Calculated properties

Ga<sub>5</sub>PAs<sub>4</sub> [I-4, no. 82], under biaxial strain of +1.5% in the (001) plane; WC; volume: 22.9 Å³/atom
KSrTiBiO6 [F-43m]; DFT (PBE); volume: 13.6 Å³/atom
SnGeSi<sub>4</sub> [Cm, no. 8]; DFT (r2SCAN); volume: 24.5 Å³/atom
Mo4AlS8 [F-43m], at 1.5 GPa; DFT (r2SCAN); volume: 17.7 Å³/atom; vs measured: Mo4AlS8 (F-43m) at ambient pressure: volume = 17.65 Å³/atom (diffraction)
Ga<sub>6</sub>PAs<sub>5</sub> [P3m1, no. 156]; DFT (PBEsol); volume: 22.2 Å³/atom
Ru<sub>3</sub>Rh<sub>2</sub>NiAl<sub>6</sub> [Immm, no. 71]; DFT (PBE); volume: 13.3 Å³/atom
ZrTi<sub>3</sub>N<sub>4</sub> [R-3m, no. 166], under biaxial strain of -1.5% in the (0001) plane; DFT (PBE); volume: 10.0 Å³/atom
AlB2N2P [Imm2], -2.4% biaxial strain in the (001) plane; DFT (PBEsol); volume: 12.6 Å³/atom
ZrVCu<sub>6</sub> [Pmm2, no. 25]; DFT (PBE); volume: 13.5 Å³/atom
LuBiAl<sub>2</sub>O<sub>6</sub> [P4/mmm, no. 123]; DFT (PBE); volume: 10.4 Å³/atom
Y2In3N5 [Immm]; PET-MAD-S 1.6 (machine-learned potential); volume: 13.4 Å³/atom
InScAl<sub>2</sub>O<sub>6</sub> [I-42m, no. 121]; RPBE; volume: 10.2 Å³/atom
RuCu [Pm-3m, no. 221]; DFT (PBEsol); volume: 12.5 Å³/atom
Ga<sub>2</sub>PAs [P3m1, no. 156], under biaxial strain of +1.5% in the (0001) plane; DFT-LDA; volume: 21.4 Å³/atom
AuAlCl<sub>4</sub> [C2/m, no. 12]; PET-OMAD-S+D3(BJ) (machine-learned potential); volume: 21.3 Å³/atom
ScInGa<sub>2</sub>O<sub>6</sub> [R3, no. 146], under biaxial strain of +1.5% in the (0001) plane; SevenNet-0+D3(BJ) (machine-learned potential); volume: 11.3 Å³/atom
LiIn [Fd-3m]; DFT (PBE); volume: 20.5 Å³/atom; vs measured: volume = 19.53 Å³/atom (diffraction)
PdAuSn<sub>4</sub>Sb<sub>4</sub> [C222, no. 21]; MACE-MPA-0 (machine-learned potential); volume: 26.2 Å³/atom
Te [Pm-3m], at 3 GPa; DFT (r2SCAN); volume: 30.8 Å³/atom; vs measured: Te (P3121) at ambient pressure: volume = 33.99 Å³/atom (diffraction)
La<sub>3</sub>ReO<sub>8</sub> [Cmcm, no. 63]; DFT (PBE); volume: 14.3 Å³/atom; vs measured: La3ReO8 (P21/m): volume = 13.90 Å³/atom (diffraction)
LuCrGe2 [Cmcm]; PET-OMat-S (machine-learned potential); volume: 19.3 Å³/atom
TiSiC<sub>2</sub> [P3m1, no. 156]; PET-MAD-S 1.6 (machine-learned potential); volume: 11.7 Å³/atom
GeBiGaSe<sub>4</sub> [I-4m2, no. 119]; DFT (PBEsol); volume: 24.9 Å³/atom
hcp Ru [P63/mmc]; rSCAN; volume: 13.5 Å³/atom; vs measured: volume = 13.55 Å³/atom (diffraction)
SrPbRu<sub>2</sub>O<sub>6</sub> [Fm-3m, no. 225]; DFT (PBE); volume: 12.6 Å³/atom
GaInPSb [Pmm2, no. 25], under biaxial strain of +2% in the (001) plane; DFT (PBE); volume: 28.7 Å³/atom
AuCuPd [P2/m, no. 10]; DFT (PBEsol); volume: 14.5 Å³/atom
Li<sub>4</sub>GaBSb<sub>2</sub> [R-3m, no. 166], under 3 GPa; DFT (PBE); volume: 16.1 Å³/atom
Ge<sub>2</sub>SiC [P-6m2, no. 187], under 4 GPa; rev-vdW-DF2; volume: 16.9 Å³/atom
Cd<sub>4</sub>Te<sub>3</sub>Se [P-43m, no. 215], under biaxial strain of -1.5% in the (111) plane; PBE+D3(BJ); volume: 33.0 Å³/atom
NbWS2Se2 [Pm], +1.5% uniaxial strain along [010]; PBE+D3(BJ); volume: 19.4 Å³/atom
SnGe<sub>3</sub>Si<sub>2</sub>N<sub>8</sub> [Imm2, no. 44]; DFT (PBEsol); volume: 10.0 Å³/atom